{"formula": "Ga2SeS", "sg": "P-6m2", "xc": "MACE-MPA-0+D3(BJ) (machine-learned potential)", "volume per atom [Å³/atom]": 24}
{"formula": "RuHfSr2O6", "sg": "P4/mmm, tetragonal", "xc": "SevenNet-0 (machine-learned potential)", "volume per atom [Å³/atom]": 13}
{"formula": "ordered AlP0.5As0.5", "sg": "P-4m2, tetragonal", "xc": "GFN1-xTB (tight binding)", "volume per atom [Å³/atom]": 21}
{"formula": "ordered HgS0.25Se0.5Te0.25", "sg": "P3m1, trigonal", "xc": "DFT (PBEsol)", "volume per atom [Å³/atom]": 30}
{"formula": "trizinc diarsenide", "sg": "Pn-3m, cubic", "experiment": "volume 19.61 Å³/atom (diffraction)", "xc": "PET-OMat-S (machine-learned potential)", "volume per atom [Å³/atom]": 21}
{"formula": "NbTa2HfC4", "sg": "Cm, monoclinic", "xc": "DFT (r2SCAN)", "volume per atom [Å³/atom]": 11}
{"formula": "ordered RuGe0.75Sn0.25", "sg": "R3, rhombohedral", "xc": "vdW-DF-cx", "volume per atom [Å³/atom]": 15}
{"formula": "Sn2Cu3Ag3", "sg": "P-6m2, hexagonal", "case": "uniaxially strained by -2.4% along [1-100]", "xc": "MACE-MPA-0 (machine-learned potential)", "volume per atom [Å³/atom]": 17}